Simulation summary

revPBE+D3(BJ) predicts that a neutral Se vacancy in Se1 Zn1 (I-4m2, No. 119) ((001) biaxial strain ε = -1%, 32-atom cell, Se-rich limit) (remark: doubtful: it includes the strain energy of another functional's geometry) has a defect formation enthalpy ΔHf of 3.95 eV. LDA gives Bi substituting for Pb in PbSiGe2 (R3m) (1 in 7) a D(E) averaged from about 0.4 eV below to about 0.4 eV above EF of 0.158 states/eV per atom. r2SCAN+rVV10 predicts that 3R-MoS2 (R3m) has a me* of 0.60 m₀. In experiments on MoS2 (P63/mmc), the electron mass is 0.85 m_e (approximate, electron-doped surface layer, density of order 1e13 cm-2, ARPES). PW91 predicts that O3 Sc2 (100) (C2/m, No. 12) (16.9 Å slab) has an ionization potential of 6.58 eV. HSE06@PBE predicts that a (110) film of InSb (about 9 Å thick) has an ionization potential of 4.83 eV. r2SCAN+rVV10 predicts that an atomically thin sheet of Br1 I1 Pb1 (R3m, No. 160) (2 layers thick) (remark: doubtful) has an ionization potential of 6.66 eV. HSE06@PBE predicts that Ge1 Hf1 O4 (Cmmm, No. 65) has a calculated band gap Eg of 3.17 eV. PBE predicts that Ge2 Ta1 (Fddd, No. 70) (remark: doubtful: it includes the strain energy of another functional's geometry) has an E_form of -0.11 eV atom⁻¹. r2SCAN gives Sn-site Sb (site 1 of 2) in Be1 Cd1 P4 Sn2 (I-4, No. 82) (sublattice concentration 1/8) a unit cell dimension a of 5.663 Å, a lattice constant c of 11.33 Å, an average nearest-neighbor distance at the 4-coordinate dopant site of 2.561 Å and an atomic volume change ΔΩ/Ω0 of 0.754 %. PBE predicts that Ga1 N2 Sc1 (P3m1, No. 156) has a cell volume per atom of 13.2 Å³/atom. PBE+D3(BJ) predicts that O substituting for S (site 2 of 2) in 4H-SnS2 (P63mc) (1 in 16) has a unit cell dimension a of 3.637 Å, a lattice constant c of 11.64 Å, an average nearest-neighbor distance at the 3-coordinate dopant site of 2.205 Å and an atomic volume change ΔΩ/Ω0 of -1.557 %. EAM (force field) gives the (110) surface of TiMoFe2 (P4/mmm) (4.2 Å film) a specific surface energy of 1.98 J/m2. PET-MAD-S 1.6 (machine-learned potential) predicts that B2 RuAl has an E_form of -0.71 eV atom⁻¹. In experiments on it, the formation enthalpy is -124.1 kJ/mol (powder, direct synthesis calorimetry). PBE predicts that Zn-site In (next to 4 S) in Cd1 S1 Se1 Zn1 (P3m1, No. 156) (12.5% In substitution) (remark: doubtful: the moment doesn't fit the electron count, so bands are partly filled on this k-mesh) has a calculated max. energy gap near EF of 0.359 eV and a calculated HOMO-LUMO gap of 0.000 eV. When Cd0.5Zn0.5S0.5Se0.5 (wurtzite, P63mc) is measured, the band gap is 2.43 eV (film, 300 K, optical transmission). r2SCAN gives Ir2 Ni1 Ru1 Si8 (Cmmm, No. 65) a theoretical density of 7.289 g/cm3, an average distance from each atom to its closest neighbor of 2.383 Å, a unit cell dimension a of 7.937 Å, a lattice parameter b of 11.22 Å, a lattice constant c of 3.934 Å and an average nearest-neighbor distance around Ir (CN = 8) of 2.455 Å. rVV10 predicts that P substituting for S (next to 3 Hf) in HfTiS2Se2 (P3m1) (1 in 8) has a ΔE_sub of 2.31 eV. PBEsol gives Ag1 Ga1 O2 (P3m1, No. 156) a mean Fermi velocity ⟨vF⟩ of 1.320 10⁵ m/s. rev-vdW-DF2 predicts that a neutral Se vacancy (3-fold site) in In2 Mg1 Se4 (R-3m, No. 166) (cell size N_atoms = 28) has a mean outward NN displacement Δr around the defect of -0.025 Å and a maximum displacement of a host atom from its unrelaxed position of 0.956 Å. MACE-MPA-0+D3(BJ) (machine-learned potential) gives monoclinic Ga2O3 (100) (12.1 Å slab) a specific surface energy of 0.73 J/m2. r2SCAN predicts that a neutral native S interstitial in Na1 S2 Y1 (R-3m, No. 166) (pure-element reservoirs, 28-atom supercell) has a defect formation enthalpy ΔHf of 1.68 eV. PBE+D3(BJ) gives S-site N (next to 2 Mo and 1 Ti) in Mo2 Re1 S8 Ti1 (Pmm2, No. 25) (sublattice concentration 1/16) a unit cell dimension a of 3.183 Å, a lattice parameter b of 11.66 Å, a lattice constant c of 5.482 Å, an average nearest-neighbor distance at the 3-coordinate dopant site of 1.978 Å and an atomic volume change ΔΩ/Ω0 of -0.834 %. PET-OMat-S (machine-learned potential) gives Ca-site Y in anhydrite (CaSO4) (sublattice concentration 1/8) a ΔE_sub of -0.38 eV. PBEsol gives Co1 Fe3 Ni2 (P4/mmm, No. 123) a D(E) averaged from about 0.4 eV below to about 0.4 eV above EF of 1.013 states/eV per atom, a spin polarization near the Fermi level of -27.84 % and a highest spin moment of any atom of 2.586 μ_B. PBEsol predicts that C1 N2 Ti2 V1 (P3m1, No. 156) has a stiffness matrix element C33 of 542.0 GPa and a stiffness matrix element C44 of 229.2 GPa.